First-principles data

| Formula | Symmetry | Case | Functional | Result | experiment |
|---|---|---|---|---|---|
| stannite Cu2CdSnSe4 | I-42m | -0.8% biaxial strain in the (001) plane | PBEsol | energy relative to the unstrained structure 0.600 meV atom⁻¹; average in-plane stress (tensile positive) -0.507 GPa | - |
| Nd2O3 (neodymium sesquioxide) | P-3m1, trigonal | +0.5% (0001) biaxial strain | PBEsol | V/N 14.5 Å³/atom | unstrained Nd2O3 (P321): volume 15.35 Å³/atom (diffraction) |
| Co7Cu | C2/m, monoclinic | -1% uniaxial deformation along [001] | vdW-DF-C09 | net spin moment 1.39 μB/atom | - |
| hexagonal cadmium monosulfide | - | - | optB88-vdW | computed E_gap 1.14 eV | band gap 2.4 eV (295 K) |
| InCuGa2O4 | P-6m2 | +1.6% biaxial strain in the (10-10) plane | PBEsol | V/N 12.1 Å³/atom | - |
| wurtzite GaP | P63mc | - | GFN1-xTB (tight binding) | V/N 22.5 Å³/atom | GaP (F-43m): volume 20.24 Å³/atom (diffraction) |
| PdNiSn2 | P-3m1, trigonal | - | SevenNet-0 (machine-learned potential) | V/N 19.3 Å³/atom | - |
| ZrMoN2 | P-3m1 | - | PBE | density of states within about 0.2 eV of the Fermi energy 0.336 states/eV per atom; average electron speed at the Fermi level 3.498 10⁵ m/s | - |